1. trigonal MgLaPt2P2 [P-3m1]: HSE computed E_g 0.00 eV
2. wurtzite-stannite Ag2ZnSiS4: HSE computed E_g 2.59 eV; vs expt.: Ag2ZnSiS4 (monoclinic, Pc): band gap = 3.28 eV (direct)
3. tetragonal ScCuOTe [P4/nmm]: DFT-LDA computed E_g^dir 0.898 eV
4. trigonal LaAuCdSb2 [P3m1]: vdW-DF3-opt2 formation energy per atom -0.58 eV atom⁻¹
5. trigonal VPtS3Te [P3m1], at the lattice parameters of SnPtS3Te: PBEsol+SOC magnetization M 0.21 Bohr magnetons per atom
6. rhombohedral KLaSe2 [R-3m]: WC m_h* (harmonic average over directions) 0.608 m_e
7. ScIn4N5 [I-4m2]: PET-OMat-S+D3(BJ) (machine-learned potential) bulk modulus K 129 GPa
8. orthorhombic Ga4AlP4As [Imm2]: GFN1-xTB (tight binding) (remark: without LO-TO splitting) ω_max(Γ) 389 cm^-1
9. monoclinic SrGe2Br6 [C2/m]: PET-MAD-S 1.6 (machine-learned potential) (remark: doubtful: it includes the strain energy of another functional's geometry) formation energy per atom -1.28 eV atom⁻¹
10. rhombohedral In5Ga2P7 [R3m]: r²SCAN m_h* (harmonic average over directions) 0.207 m_e
11. trigonal Hg4SiGe3Te4 [P3m1], biaxial ε_∥ = -1.5%, (0001) plane: GGA-PBEsol (remark: doubtful) ΔE vs. the undeformed cell 2.245 meV per atom
12. orthorhombic ZrAuZn [Amm2]: HSE volume per atom 17.8 A^3/atom
13. cubic MnNi2Al [Fm-3m]: vdW-DF-C09 density of states within about 0.2 eV of the Fermi energy 0.678 states/eV per atom, ⟨v_F⟩ 4.185 10⁵ m/s, spin polarization P close to the Fermi level -32.14 %, maximum local spin moment 3.137 μ_B
14. orthorhombic boron thiophosphate [I222]: vdW-DF-C09 computed E_g^dir 1.718 eV; vs expt.: BPS4 (alloy, Ibam): band gap = 3.3 eV (UV-vis-NIR spectroscopy)
15. orthorhombic Si2Te [Cmcm], at 2 GPa: SCAN density of states within about 0.2 eV of the Fermi energy 0.110 states/eV per atom
16. tetragonal ordered Sc0.75In0.25N [P4/mmm], +1.5% axial strain in the [001] direction: r²SCAN volume per atom 11.9 A^3/atom
17. tetragonal RbKLi2Te2 [P4mm]: r²SCAN formation energy per atom -1.27 eV atom⁻¹
18. trigonal RbAgSiF6 [P312]: r²SCAN a-axis length 5.773 Å, density 3.585 g/cm³, average nearest-neighbor distance 1.906 Å
19. ZnCN2 [I-42d], -1.5% uniaxial strain along [110]: PET-OMAD-S+D3(BJ) (machine-learned potential) volume per atom 12.5 A^3/atom; vs expt.: unstrained ZnCN2 (I-42d): volume = 13.16 Å³/atom (293 K, diffraction)
20. monoclinic Sr2Ag3In [Cm]: GGA-PBEsol bulk modulus K 48 GPa
21. tetragonal PtCdAgZn [P4mm]: HSE (remark: doubtful: it relaxed to a cell whose proportions differ from the given one's by over 8%) lowest optical phonon frequency at Γ (imaginary shown as negative) 68.97 cm^-1
22. orthorhombic CuPtAl2 [Cmmm], at the lattice parameters of IrPtAl2: vdW-DF-cx density of states within about 0.2 eV of the Fermi energy 0.274 states/eV per atom, ⟨v_F⟩ 8.189 10⁵ m/s
23. tetragonal YScGe [P4/nmm]: PET-OMat-S (machine-learned potential) C44 43.04 GPa, ν_H 0.233, v_L (polycrystal) 5.094 km s⁻¹, polycrystalline transverse sound velocity 3.006 km s⁻¹, Debye temperature Θ_D from the average sound velocity 346.9 K
24. monoclinic silver indium telluride [C2/m]: r²SCAN density of states within about 0.4 eV of the Fermi energy 0.431 states/eV per atom, maximum zone-centre vibrational frequency of the computational cell 134.0 cm^-1